Computed values

r²SCAN gives Ba16AuZr3O24 in P-1 a highest zone-centre line's slope with pressure of 5.04 cm⁻¹ per GPa, a highest zone-centre line's Grüneisen parameter of 0.71, a highest Raman-active line's slope with pressure of 4.83 cm⁻¹ per GPa, a least Grüneisen parameter of a zone-centre line above 50 cm⁻¹ of 0.59, a bulk modulus under hydrostatic pressure of 81 GPa and a highest vibration at Γ, without the longitudinal shift of 575 cm⁻¹. rev-vdW-DF2 gives molybdenite (MoS2) in P6_3/mmc a highest zone-centre line's slope with pressure of 3.77 cm⁻¹ per GPa, a highest zone-centre line's Grüneisen parameter of 0.28, a highest Raman-active line's slope with pressure of 4.19 cm⁻¹ per GPa, a least Grüneisen parameter of a zone-centre line above 50 cm⁻¹ of 0.14, a bulk modulus under hydrostatic pressure of 35 GPa and a highest vibration at Γ, without the longitudinal shift of 464 cm⁻¹. Experimentally, MoS2 (P63/mmc) has a highest zone-centre phonon of 470 cm⁻¹ (300 K, infrared reflectivity). r²SCAN gives Sr4NiPd3B4N4 in P-42m a highest zone-centre line's slope with pressure of 1.47 cm⁻¹ per GPa, a highest zone-centre line's Grüneisen parameter of 0.12, a highest Raman-active line's slope with pressure of 1.47 cm⁻¹ per GPa, a least Grüneisen parameter of a zone-centre line above 50 cm⁻¹ of 0.12, a bulk modulus under hydrostatic pressure of 111 GPa and a highest vibration at Γ, without the longitudinal shift of 1326 cm⁻¹.